Simulation summary

At the r2SCAN with HSE06 band edges level, Ho on GaAs(001) (remark: this method failed a lab check: a barrier's change between two contacts on one III–V crystal; this method failed a lab check: a barrier's change between two nitrides or other such compounds on Si or Ge; 4f levels left out) shows an electron barrier of 0.0883 eV and a hole barrier of 1.14 eV. Measurements on Ho on GaAs find a Schottky barrier for electrons of 0.74 eV (film, 1e+16 carriers per cm³, MOCVD-grown GaAs, metal deposited in UHV, I-V).
At the r2SCAN+rVV10 level, 1T'-MoTe2(001) grown on Y5Si3(10-10) shows a work of separation of 1.55 J/m², a shortest distance across of 2.98 Å and a contact potential of 1.60 eV.
According to r2SCAN+rVV10, R-3m BaGeF6(11-20) on P63/mmc MoSe2(0001) has a work of separation of 0.257 J/m², a shortest distance across of 3.05 Å and an interface dipole of -0.0379 eV.
At the r2SCAN+rVV10 with HSE06 band edges level, the FeAs2(010)/Ta3N5(110) heterojunction shows a valence offset (film less substrate) of 0.942 eV and a conduction offset (film less substrate) of 0.0301 eV.
At the r2SCAN+rVV10 level, Fm-3m Cu(100) on Ia-3 Ho2O3(110) shows a shortest distance across of 2.01 Å and an interface dipole of 2.16 eV.
According to r2SCAN+rVV10 with HSE06 band edges, SnSb2Te4 on PtTeS (remark: unreliable, as it has next to no gap; this method failed a lab check: barrier for holes) has a hole barrier from the lower sheet into the upper of -0.899 eV.
According to r2SCAN+rVV10, Fm-3m Cs2SnCl6(111) on P63mc InN(0001)A has a work of separation of 0.719 J/m² and a shortest distance across of 1.76 Å.
At the r2SCAN+rVV10 with HSE06 band edges level, the Ba2ZrO4(110)/CaCd2Sb2(01-11) heterojunction, fit 2 shows a valence offset (film less substrate) of -3.02 eV and a conduction offset (film less substrate) of 1.01 eV.
According to r2SCAN, Hf3C2Sb (#194) has a bulk modulus of 175 GPa.
At the r2SCAN+rVV10 with HSE06 band edges level, monolayer GaTe on Ti(10-11) (remark: the sheet didn't stay whole; this method failed a lab check: a barrier's change between two contacts, against spectra) shows an electron barrier of 0.978 eV and a hole barrier of 1.14 eV.
At the r2SCAN+rVV10 with HSE06 band edges level, Bi2Te2Se on MoSe2 shows an electron barrier from the lower sheet into the upper of -1.16 eV.
At the r2SCAN+rVV10 with HSE06 band edges level, P63/mmc InSe(0001) on Fd-3m Ge(111) shows a valence offset (film less substrate) of -0.868 eV and a conduction offset (film less substrate) of -0.417 eV.
At the r2SCAN+rVV10 level, CrCl3(0001) grown on LiNbO2(0001) shows a work of separation of 0.807 J/m², a shortest distance across of 2.38 Å and an interface dipole of 3.54 eV.
At the r2SCAN+rVV10 level, Sr2NBr(0001) grown on MoSe2(0001) shows a work of separation of 0.173 J/m², a shortest distance across of 3.59 Å and an interface dipole of -0.101 eV.
At the r2SCAN+rVV10 with HSE06 band edges level, the TiN(100)/CaF2(110) contact, fit 2 (remark: this method failed a lab check: a barrier's change between two metals on one substrate) shows an electron barrier of 2.30 eV and a hole barrier of 7.19 eV.
At the r2SCAN+rVV10 level, RbHoS2(0001) grown on RuGa2(001) shows a work of separation of 0.322 J/m², a shortest distance across of 3.51 Å and an interface dipole of -2.55 eV.
According to r2SCAN+rVV10 with HSE06 band edges, a Co(0001) contact to monolayer antimonene (remark: this method failed a lab check: a barrier's change between two contacts, against spectra) has an electron barrier of 0.778 eV and a hole barrier of 0.692 eV.
At the r2SCAN+rVV10 level, Cd2TeSe (P-4m2) shows a density of 5.71 g/cm³, an energy above competing phases of 15 meV/atom and a cohesive energy of 2.57 eV/atom.
At the r2SCAN level, the (010) surface of AgCdAlTe3 (Cm) shows an ionization energy of 5.42 eV.
According to r2SCAN+rVV10 with HSE06 band edges, the Dy(10-11)/AgAlSe2(101) contact (remark: this method failed a lab check: a barrier's change between two metals on one substrate; 4f levels left out) has an electron barrier of 0.448 eV and a hole barrier of 1.86 eV.
At the r2SCAN+rVV10 with HSE06 band edges level, the rhombohedral LaAlO3(10-14)/Sc4C3(110) heterojunction, fit 3 shows a valence offset (film less substrate) of -4.17 eV and a conduction offset (film less substrate) of 0.108 eV.
According to r2SCAN+rVV10, MgCu2(111) grown on Mg(0001), fit 2 has a work of separation of 2.36 J/m², a shortest distance across of 2.52 Å and a contact potential of 0.830 eV.
According to r2SCAN+rVV10, YPtSb(110) grown on CuGaS2(101) has a work of separation of 1.27 J/m², a shortest distance across of 2.47 Å and an interface dipole of -0.843 eV.
At the a dielectric-dependent hybrid + spin-orbit coupling level, the junction between β-Ga2O3 and β-Al1.25In0.25Ga0.5O3 on β-Ga2O3(001) (remark: this method failed a lab check: barrier for holes) shows a hole barrier from the first layer into the second of 0.231 eV.
According to r2SCAN, Hf2NiGa3 (R-3m) has a bulk modulus of 145 GPa.
At the r2SCAN+rVV10 level, Ni2Si(100) grown on monoclinic HfZrO4(001) [ferroelectric hafnia (100)] shows a shortest distance across of 1.90 Å and an interface dipole of -0.162 eV.
According to a dielectric-dependent hybrid + spin-orbit coupling, the junction between β-Al0.25In0.25Ga1.5O3 and β-Ga2O3 on β-Ga2O3(001) has an electron barrier from the first layer into the second of -0.00262 eV, a calculated first layer's gap of 5.04 eV and a calculated second layer's gap of 5.04 eV.
According to r2SCAN, D019 trititanium aluminide has a shear modulus of 65 GPa and a Young's modulus of 166 GPa. In experiments on it, the shear modulus is 59 GPa and the Young's modulus is 145 GPa (polycrystal, 298 K, stoichiometric binary).
At the r2SCAN+rVV10 level, monolayer ZrS2 on Ti3C2Cl2 shows a unrelaxed work of separation of 0.246 J/m², a spacing of 3.30 Å, a work function of the contact of 4.55 eV and a change of vacuum level on adding the sheet of 0.770 eV.
According to r2SCAN+rVV10 with HSE06 band edges, monolayer MoS2 on Au(110) (remark: this method failed a lab check: a barrier's change between two contacts, against spectra) has an electron barrier of 0.480 eV and a hole barrier of 1.60 eV.
According to r2SCAN+rVV10, MgB7(001) grown on Mg3Nb6O11(0001) has a work of separation of 1.76 J/m², a shortest distance across of 1.97 Å and an interface dipole of 1.05 eV.
According to r2SCAN+rVV10 with HSE06 band edges, the TaN(11-20) (P-6m2)/ScAl3C3(0001) contact (remark: this method failed a lab check: a barrier's change between two metals on one substrate) has an electron barrier of 0.660 eV and a hole barrier of 0.0696 eV.